[PBE] TiPtSi₂ (titanium platinum silicide) in Pmn2₁, No. 31: ΔHf = -0.61 eV atom⁻¹
[PBE] Hf₃Nb₅N₈ (hafnium niobium nitride) in Pmm2, No. 25, neutral Nb monovacancy (site 3 of 4), 32-atom simulation cell, with respect to the elemental phases (remark: doubtful: it includes the strain energy of another functional's geometry): ΔEf = 1.51 eV
[PBE] CuSnO2 in I4mm: electronic density of states near the Fermi level (within about 0.2 eV) = 0.546 states/eV per atom, mean Fermi velocity ⟨vF⟩ = 3.123 10⁵ m/s, maximum local spin moment = 0.000 Bohr magnetons
[EAM (force field)] Fe-Co-Pt compound FeCoPt₂ in Pmmm, No. 47, (110) facet, t_film = 4.4 Å (remark: doubtful: this method may have relaxed the cell to another structure than the given one): surface energy per unit area = 2.44 J/m²
[r²SCAN+rVV10] Ge₂SiC in Cm, No. 8: electronic density of states near the Fermi level (within about 0.4 eV) = 0.154 states/eV per atom
[PBE] Pd12InPb3 in Im-3m: Pd₃In–Pd₃Pb mixing energy (Pm3̄m endmembers as reference) = 3.297 meV/atom
[PET-OMat-S (machine-learned potential)] Y-Au-In compound YAu₄In in F4̄3m, No. 216: V/N = 20.7 Å^3/atom
[MACE-MPA-0 (machine-learned potential)] ilmenite LiNbO₃, (0001) facet, t_film = 4.6 Å: surface energy per unit area = 0.36 J/m²
[r2SCAN] GeSnSSe in R3m, No. 160, (112̄0) facet, t_film = 4.0 Å: average nearest-neighbor distance = 2.544 Å, vertical distance between the film's topmost and bottommost nuclei = 2.096 Å, minimum interatomic distance = 2.533 Å
[r2SCAN] ThRh₂Si₂ (thorium rhodium silicide) in I4/mmm, No. 139: electronic density of states near the Fermi level (within about 0.2 eV) = 0.498 states/eV per atom
[r2SCAN] GaP (gallium phosphide): V/N = 20.6 Å^3/atom [measured: volume = 20.24 Å³/atom (diffraction)]
[LDA+U] HfGeO₄ in C2/c, No. 15, vanadium-for-Hf substitution, 1 out of 4 (remark: doubtful): net magnetic moment of the simulation cell (spin only) = 1 Bohr magnetons
[PBE+D4] InGaSb₂ (indium gallium antimonide) in Cm, No. 8, (010) facet, t_film = 8.6 Å: work function φ = 4.36 eV
[r2SCAN] TaW in Cmmm, (010) surface, 13.9 Å film: surface energy per unit area = 2.93 J/m²
[LDA] Pb₂TeSe in Pmc2₁, No. 26, (110) facet, t_film = 6.4 Å (remark: doubtful: it includes the strain energy of another functional's geometry): surface energy per unit area = 0.20 J/m²
[rVV10] GeBiSb₃Te₇ in P3m1, No. 156, neutral Bi-on-Te antisite (site 6 of 7), cell size N_atoms = 36: calculated HOMO-LUMO energy gap ΔEHL = 0.000 eV
[HSE06@PBE] LaLuAl₂O₆ (lanthanum lutetium aluminum oxide) in Imm2, No. 44: calculated energy band gap = 6.40 eV
[HSE06@PBE] Ba₂CaB₂O₆ in C2/m, No. 12, (100) facet, t_film = 8.4 Å: calculated lowest direct bandgap = 4.457 eV
[r2SCAN] layered hexagonal AlN in P63/mmc (remark: doubtful: it includes the strain energy of another functional's geometry): ΔHf = -1.49 eV atom⁻¹ [measured: AlN (hexagonal, P63mc): formation enthalpy = -318.6 kJ/mol]
[HSE06@PBE] HgP₄ (mercury phosphide) in P2₁/c, No. 14, (010) facet, t_film = 13.0 Å: valence band maximum below the vacuum level = 5.18 eV
[PBE] SiMoN₂ in P3m1, No. 156, neutral Mo monovacancy, cell size N_atoms = 36: mean outward relaxation of the nearest neighbours around the defect = 0.086 Å, greatest distance moved by any host atom = 0.133 Å
[PBEsol] RhO₂ (rhodium oxide) in P4₂/mnm, No. 136, (001) facet, t_film = 4.6 Å: electronic density of states near the Fermi level (within about 0.2 eV) = 1.030 states/eV per atom
[PBEsol] InAl3As4 in P-43m, Ge substituting for Al, 1 in 12 (remark: doubtful: it includes the strain energy of another functional's geometry): substitutional energy = 1.69 eV
[rigid-ion Morse (force field)] SnGe₂SiO₈ in P1̄, No. 2: polycrystalline shear modulus in the Voigt-Reuss-Hill approximation = 143.9 GPa, VRH-averaged elastic modulus E = 366.6 GPa, Γ-point frequency of the computational cell's topmost phonon branch = 957.1 1/cm, Ge₃SiO₈–Sn₃SiO₈ mixing energy (C2/m endmembers as reference) = 13.83 meV/atom